- Sr$_{2}$ZrTiO$_{6}$ (strontium zirconium titanium oxide) (C2/m): r2SCAN+D3(BJ)-ATM (remark: without LO-TO splitting) maximum zone-center phonon frequency (no LO-TO splitting) 824 cm-1
- half-Heusler LiZnP: GGA-PBEsol shear modulus (VRH average) 55.78 GPa, VRH Young's modulus 132.8 GPa, elastic constant C$_{11}$ 136.9 GPa, elastic constant C$_{12}$ 38.76 GPa, elastic constant C$_{44}$ 60.76 GPa
- CsSrBiBr6 (P312): PET-OMat-S+D3(BJ) (machine-learned potential) bulk modulus B 10 GPa
- Ga$_{2}$AlN$_{2}$As (Imm2): mBEEF average DOS within approximately ±0.2 eV of the Fermi level 0.028 states/eV per atom
- Mg$_{2}$HgZnSe$_{4}$ (magnesium mercury zinc selenide) (Pmm2): mBEEF ΔH$_{f}$ -0.93 eV per atom
- LaIrAl (P-62m): WC calculated VBM–CBM gap 0.00 eV
- Al5Sn (Cmmm): GGA-PBEsol bulk modulus B 54 GPa
- Al$_{4}$As$_{3}$Sb (Pmm2): r²SCAN lowest optical phonon frequency at Γ (imaginary shown as negative) 73.42 cm-1, lattice thermal conductivity (κ$_{xx}$ + κ$_{yy}$ + κ$_{zz}$)/3 at 300 K 51.28 W m-1 K-1, isotopically pure lattice thermal conductivity κ$_{pure}$ at 300 K, averaged over x, y and z 52.14 W m-1 K-1
- YAlPAs (R3m): LDA (remark: doubtful: it includes the strain energy of another functional's geometry) ΔH$_{f}$ -0.69 eV per atom
- AlB$_{3}$PAs$_{3}$ (Pm): HSE06 (remark: without LO-TO splitting) maximum zone-center phonon frequency (no LO-TO splitting) 698 cm-1
- TiMo$_{3}$C$_{2}$P$_{2}$ (P3m1): GGA-PBEsol elastic constant C$_{33}$ 368.8 GPa, elastic constant C$_{44}$ 161.8 GPa, Voigt-Reuss-Hill Poisson ratio ν$_{VRH}$ 0.299, polycrystalline longitudinal sound velocity 7.358 km s⁻¹, polycrystalline transverse sound velocity 3.938 km s⁻¹, θ$_{D}$ from elastic constants 567.6 K
- B4CO4 (I-4): GGA-PBEsol lowest optical phonon frequency at Γ (imaginary shown as negative) 474.3 cm-1, direction-averaged optical dielectric constant 3.817, lattice thermal conductivity (κ$_{xx}$ + κ$_{yy}$ + κ$_{zz}$)/3 at 300 K 150.8 W m-1 K-1, lattice thermal conductivity perpendicular to the c axis at 300 K 152.2 W m-1 K-1, isotopically pure lattice thermal conductivity κ$_{pure}$ at 300 K, averaged over x, y and z 160.8 W m-1 K-1, orientationally averaged refractive index in the long-wavelength limit 1.954
- Zn$_{3}$Pb$_{3}$Se$_{5}$Te (P3m1): GW (G0W0@r2SCAN) calculated minimum direct energy gap 1.613 eV
- LiBGeO$_{4}$ (I$\bar{4}$), using the LiBSiO$_{4}$ cell parameters: DD-RSH-CAM calculated VBM–CBM gap 9.54 eV
- Ca3Ag2Ge (P4/mmm): r²SCAN D$_{calc}$ 4.625 g/cm3, mean nearest-neighbour (NN) spacing 3.149 Å, lattice parameter along the a axis 3.629 Å, cell length c 11.14 Å, mean distance between the germanium site and the 8 closest atoms 3.117 Å
- Ti$_{2}$NbC$_{2}$ (titanium niobium carbide) (C2/c): PET-OMat-S (machine-learned potential) ΔH$_{f}$ -0.71 eV per atom
- SrPd$_{2}$Al$_{3}$ intermetallic (P6/mmm): GGA-PBEsol volume per atom 18.5 A^3/atom
- NaSe (sodium selenide) (P$\bar{1}$): AFQMC cohesive energy E$_{c}$ 2.805 eV per atom
- rhombohedral alite (Ca$_{3}$SiO$_{5}$), uniaxially strained by +0.5% along [0001]: r²SCAN mean transverse strain ε$_{trans}$ -0.104 %
- YClBr$_{2}$ (C2/m), +0.75% (001) biaxial strain: LDA strain energy 0.391 meV atom⁻¹, mean biaxial stress (tension positive) 0.265 GPa
- TaSiC$_{2}$ (P6$_{3}$mc): SCAN ΔH$_{f}$ 0.03 eV per atom
- MnPtBr$_{6}$ (manganese platinum bromide) (R$\bar{3}$): r²SCAN (remark: not the ground state) D$_{calc}$ 5.719 g/cm3, mean nearest-neighbour (NN) spacing 2.526 Å, lattice parameter along the a axis 6.466 Å, cell length c 17.55 Å, mean distance between the manganese site and the 6 closest atoms 2.673 Å
- Ti2MoNi (P4/mmm): PET-OMat-S (machine-learned potential) elastic constant C$_{44}$ 24.73 GPa, Voigt-Reuss-Hill Poisson ratio ν$_{VRH}$ 0.383, polycrystalline longitudinal sound velocity 5.461 km s⁻¹, polycrystalline transverse sound velocity 2.378 km s⁻¹, θ$_{D}$ from elastic constants 326.1 K
- Pt$_{3}$Ga intermetallic (R$\bar{3}$m): AM05 average DOS within approximately ±0.4 eV of the Fermi level 0.575 states/eV per atom
- Hg$_{3}$S$_{2}$Se (Imm2): GGA-PBEsol bulk modulus B 57 GPa
- Cu$_{5}$Si (copper silicide) (P$\bar{6}$2m), uniaxially strained by -3% along [11$\bar{2}$0]: HSE06 lowest optical phonon frequency at Γ (imaginary shown as negative) 98.04 cm-1
- RbNaS (rubidium sodium sulfide) (P4/nmm): AM05 volume per atom 28.0 A^3/atom; vs experiment: volume 27.78 Å³/atom (diffraction)
- Ag3AuS2 (R32): GGA-PBEsol (remark: without LO-TO splitting) maximum zone-center phonon frequency (no LO-TO splitting) 346 cm-1
- SnGe (tin germanide) (P6$_{3}$mc), uniaxially strained by -1% along [0001]: GGA-PBEsol calculated VBM–CBM gap 0.00 eV
- NaAlPH (P6$_{3}$mc), at 2.5 gigapascals: r2SCAN+D3(BJ) direction-averaged optical dielectric constant 5.358, orientationally averaged refractive index in the long-wavelength limit 2.315, signed birefringence (n$_{ε}$ − n$_{ω}$) -0.353
- NaLi$_{2}$BiCl$_{6}$ (sodium lithium bismuth chloride) (R3): GGA-PBEsol volume per atom 23.0 A^3/atom
- La$_{3}$Y$_{2}$Ta$_{2}$O$_{12}$ (lanthanum yttrium tantalum oxide) (Cm): r2SCAN+D3(BJ)-ATM (remark: doubtful: a missing or small moment may come from starting with too little spin, or none) average DOS within approximately ±0.4 eV of the Fermi level 0.102 states/eV per atom